First-principles data

When ordered GaSe0.25S0.75 (P3m1) (+3.6% (0001) biaxial strain) is calculated with PET-OMAD-S+D3(BJ) (machine-learned potential), the cell volume per atom is 22 Å^3/atom. When C2FSc3 (P-3m1) (P-3m1 configuration, 33% heteroatomic pairs) is calculated with WC, the computed band gap is 0.4 eV. When AlBNP (P-6m2) is calculated with PBE+D3(BJ), the ΔE_f is -0.5 eV/atom. When Al2O6SrTi (P4/mmm) is calculated with DFT (PBEsol), the CBM effective mass is 0.87 m_0. When ordered Ge0.5Si4.5C (P3m1) (+2.25% (0001) biaxial strain) is calculated with DFT (PBE), the strain component in the direction normal to (0001) is -0.849 %. In experiments on unstrained Cs3F7Ti (P4/mbm), the volume is 20.60 Å³/atom (diffraction). We ran DFT (PBE) on Cs3F7Ti (P4/mbm) (-2.4% (001) biaxial strain) and found that its cell volume per atom is 21 Å^3/atom. When a two-dimensional (2D) nanosheet of InSbSeTe2 is calculated with DFT (PBE), the average nearest-neighbour interatomic distance is 2.957 Å, the thickness d from the bottommost to the topmost atom is 6.830 Å, the a-axis length is 4.239 Å and the average of the 6 shortest interatomic distances from the In site is 2.956 Å. We ran DFT (PBEsol) on SnGe (P63mc) and found that its a-axis length is 4.311 Å, its cell length c is 7.092 Å, its ρ_calc is 5.567 g/cm^3 and its average nearest-neighbour interatomic distance is 2.643 Å. We ran DFT (PBE) on Ni7Au (P4/mmm) and found that its net magnetization is 0.5 μB/atom. We ran revPBE+D3 on In (Pm-3m) and found that its DOS near E_F (about ±0.2 eV) is 0.566 states/eV per atom, its avg. Fermi velocity v_F is 12.99 10⁵ m/s, its elastic stiffness constant C11 is 72.56 GPa, its elastic stiffness constant C12 is 10.59 GPa and its elastic stiffness constant C44 is -5.89 GPa. In the lab, GeO2 (rutile, P42/mnm) shows a band gap of 4.68 eV. When ideal β-cristobalite GeO2 is calculated with DFT (PBE), the computed minimum direct band gap is 2.731 eV. We ran DFT (PBEsol) on Al12MoTaTi2 (P4/mmm) and found that its ΔE_f is -0.4 eV/atom. When Sn3GeO8 (Pmmm) (+0.75% shear strain between [001] and [010]) is calculated with revPBE+D3, the computed minimum direct band gap is 0.370 eV. When CrGe2Sc (Cmcm) (using the YCrGe2 cell parameters) is calculated with DFT (PBE), the DOS near E_F (about ±0.2 eV) is 0.650 states/eV per atom, the spin polarization near the Fermi level is -1.07 % and the largest single-site spin moment (m_max) is 2.300 μ_B. When MgN2Sn (P3m1) is calculated with PET-OMat-S (machine-learned potential), the elastic stiffness constant C44 is 50.10 GPa, the ν_VRH is 0.273, the longitudinal sound speed in the polycrystalline material is 6.228 km/s, the polycrystalline transverse sound velocity is 3.482 km/s and the Debye temperature Θ_D from the average sound velocity is 473.7 K. When PdPtSi (F-43m) is calculated with DFT (PBE), the lowest q = 0 optical phonon frequency ν_opt (minus sign if imaginary) is 171.0 cm⁻¹. We ran LAK on Ge7Ir3 (Im-3m) and found that its DOS near E_F (about ±0.4 eV) is 0.127 states/eV per atom. We ran DFT (PBE) on C2CdSnTi4 (P-6m2) (+2.4% (0001) biaxial strain) and found that its computed band gap is 0.0 eV. We ran DFT (PBE) on GeN8Si2Sn3 (Pm) (+1% (100) biaxial strain) and found that its cell volume per atom is 14 Å^3/atom. We ran DFT (PBEsol) on a sheet of NbMoSe2Te2 (+1.5% biaxial strain in its plane) and found that its computed band gap is 0.0 eV. We ran DFT (r2SCAN) on Na3S3SbSe (R3m) and found that its directionally averaged hole effective mass (harmonic mean) is 0.940 m_0. When a two-dimensional (2D) nanosheet of CdI2 is calculated with DFT (LDA) (remark: without LO-TO splitting), the highest optical phonon frequency at Γ is 156 cm⁻¹. When wurtzite SiGe (P63mc) (-2% uniaxial strain along [1-100]) is calculated with DFT (PBE), the elastic strain energy is 4.079 meV per atom and the stress along the uniaxial loading direction (positive for tension) is -2.987 GPa. We ran DFT (PBEsol) on Ta2NbCN2 (Pm) (+2.25% uniaxial strain along [010]) and found that its DOS near E_F (about ±0.2 eV) is 0.225 states/eV per atom.